formula & space group & case & lab value & method & remark & result \\
\hline
AgCa & Cmcm, #63 & lattice parameters set to YAg values & - & AM05 & - & density of states within about 0.2 eV of the Fermi level 0.550 states/eV per atom; mean Fermi velocity 5.466 10⁵ m/s \\
AlIn2AsSb2 & I-4m2, #119 & +4.5% (001) biaxial strain, out-of-plane dimension fixed & - & r2SCAN & - & mean distance to the nearest neighbour 2.763 Å; shortest distance from As to its first shell of neighbours 2.758 Å; longest distance from As to its first shell of neighbours 2.758 Å \\
PdSrO3 & P6322, #182 & - & - & SevenNet-l3i5 (machine-learned potential) & - & volume 16.0 Å³ per atom \\
SnGe5 & Imm2 & +4.5% biaxial strain in the (010) plane & - & HSEsol & - & volume 25.9 Å³ per atom \\
FeTa3 & P4/mmm, #123 & - & - & SOGGA & - & magnetic moment 0.11 μB per atom \\
TaTi4C4 & I4/m, #87 & - & - & PBEsol & - & lowest optical phonon at the zone centre (negative if imaginary) 145.2 cm⁻¹ \\
MoCoRh5In & Pmmm & - & - & r2SCAN & - & volume 14.3 Å³ per atom \\
KBaSF & P4/nmm & - & - & PBEsol & - & volume 24.7 Å³ per atom \\
MoN & P63/mmc & -1.2% biaxial strain in the (11-20) plane & unstrained MoN (P63mc): volume = 10.01 Å³/atom (diffraction) & HSE06 & - & volume 9.6 Å³ per atom \\
Hg2Zn4Se4TeS & Cm, #8 & - & - & PET-MAD-S 1.6 (machine-learned potential) & without LO-TO splitting & highest zone-center phonon 261 cm⁻¹ \\
CaAl2Se4 & I422 & - & - & r2SCAN & - & electron effective mass 0.41 electron masses \\
Cr2MoRh6Pt3 & C2/m & - & - & SevenNet-0 (machine-learned potential) & - & volume 14.4 Å³ per atom \\